Simulation summary

formula  space group  system  functional  remark  result  experimental value
Zr3C4  Immm, no. 71  -  PBEsol  -  ΔHf -0.1 eV/atom  -
Sc5SeP4  R-3m, no. 166  -  MACE-MPA-0 (machine-learned potential)  -  elastic modulus C44 79.25 GPa; Poisson's ratio νH in the Hill approximation 0.194; polycrystalline longitudinal sound velocity 6.941 km/s; speed of sound (shear waves, polycrystal) 4.277 km/s; Debye temperature derived from elastic moduli 525.5 K  -
CdF2  -  two-dimensional crystal  LDA  -  theoretical lowest direct bandgap 3.675 eV  -
Ni2GeSi  Pmc21, no. 26  uniaxial [100] strain of -0.8%  r2SCAN  doubtful: the k-mesh, or the interpolation on it, may be too coarse  density of states within about 0.2 eV of the Fermi energy 0.285 states/eV per atom  -
Ba2CdSeO6  Fm-3m, no. 225  lattice parameters set to Ba2MgSeO6 values  QSGW  -  theoretical band gap 3.4 eV  -
WAlO4  Cmmm  -0.75% uniaxial strain along [010]  HSE06  -  mean atomic volume 10 Å³ per atom  unstrained WAlO4 (C2/m): volume 9.78 Å³/atom (diffraction)
W2VSnSe8  P3m1, no. 156  -  r²SCAN+rVV10  -  magnetic moment per atom 0.1 μ_B/atom  -
Ni4BSi  P4/mmm, no. 123  -  optB88-vdW  -  theoretical band gap 0.0 eV  -
Ca3HfMn2O9  P-3m1, no. 164  -  SevenNet-l3i5 (machine-learned potential)  -  mean atomic volume 12 Å³ per atom  -
LaY3Hf4O14  R-3m, no. 166  -  PBEsol  -  theoretical band gap 3.4 eV  -
rock salt CdTe  Fm-3m, no. 225  biaxial ε∥ = -1.5%, (110) plane  MS-B86bl  -  mean atomic volume 28 Å³ per atom  unstrained CdTe (F-43m): volume 34.01 Å³/atom (diffraction)
FePt2Co  Pmmm  -  WC  -  magnetic moment per atom 1.4 μ_B/atom  -
Tl2GeClBr3  Immm, no. 71  -  LDA  doubtful  extinction coefficient k at 589 nm 0.357; optical constant n at 193 nm 1.054  -
MgPb2SnS4  C2/m  -  PET-OMat-S (machine-learned potential)  -  mean atomic volume 24 Å³ per atom  -
BaSrRu2O6  P63/mmc, no. 194  at 2 gigapascals  PBEsol  -  mean atomic volume 13 Å³ per atom  -
monoclinic Pt3Si  -  biaxial ε∥ = -0.75%, (001) plane  PBEsol  -  density of states within about 0.2 eV of the Fermi energy 0.214 states/eV per atom; strain energy Es 1.413 meV/atom; average in-plane stress (σxx + σyy)/2 (tensile > 0) -2.031 GPa  -